{"compound": "tetragonal Sr₂PbTiO₆", "space_group": "P4mm, #99", "method": "PBE", "atomic volume [Å3/atom]": 15.1}
{"compound": "monoclinic LiNbO₂S", "space_group": "Cc, #9", "method": "PBEsol", "atomic volume [Å3/atom]": 13.2}
{"compound": "HfZrSe4", "space_group": "Pc", "system": "+1% biaxial strain in the (010) plane", "method": "PBE", "atomic volume [Å3/atom]": 23.6}
{"compound": "4H-carborundum", "experimental value": "SiC (R3m): volume 10.33 Å³/atom (diffraction)", "method": "r²SCAN", "atomic volume [Å3/atom]": 10.3}
{"compound": "gamma′-AlNi₃", "method": "MACE-MPA-0 (machine-learned potential)", "atomic volume [Å3/atom]": 11.3}
{"compound": "NbWMo2Ge8", "space_group": "Pmmm", "method": "PBE", "atomic volume [Å3/atom]": 15.9}
{"compound": "triclinic CdZnNbVO₇", "space_group": "P1, #1", "method": "PBE", "atomic volume [Å3/atom]": 14.6}
{"compound": "rock-salt zinc(II) oxide", "space_group": "Fm-3m, #225", "system": "(001) plane strained biaxially by +1.6%", "experimental value": "unstrained ZnO (P63mc): volume 11.80 Å³/atom (diffraction)", "method": "rigid-ion Morse (force field)", "atomic volume [Å3/atom]": 9.2}
{"compound": "hexagonal dicalcium nitride hydride", "space_group": "P-6m2, #187", "system": "P = 6 GPa", "experimental value": "Ca2NH (Fd-3m) at ambient pressure: volume 16.28 Å³/atom (293 K, diffraction)", "method": "LAK", "atomic volume [Å3/atom]": 16.7}
{"compound": "orthorhombic TiTa", "space_group": "Cmmm, #65", "system": "+3% axial strain in the [100] direction", "method": "EAM (force field)", "atomic volume [Å3/atom]": 17.9}
{"compound": "monoclinic Ta₃VO₁₀", "space_group": "Pm, #6", "system": "P = 5 GPa", "method": "revPBE+D3(BJ)-ATM", "atomic volume [Å3/atom]": 13.2}
{"compound": "rutile stannic oxide", "space_group": "P4₂/mnm, #136", "system": "(001) plane strained biaxially by +1.6%", "experimental value": "unstrained SnO2 (P42/mnm): volume 11.91 Å³/atom (diffraction)", "method": "PET-MAD-S 1.6 (machine-learned potential)", "atomic volume [Å3/atom]": 12.3}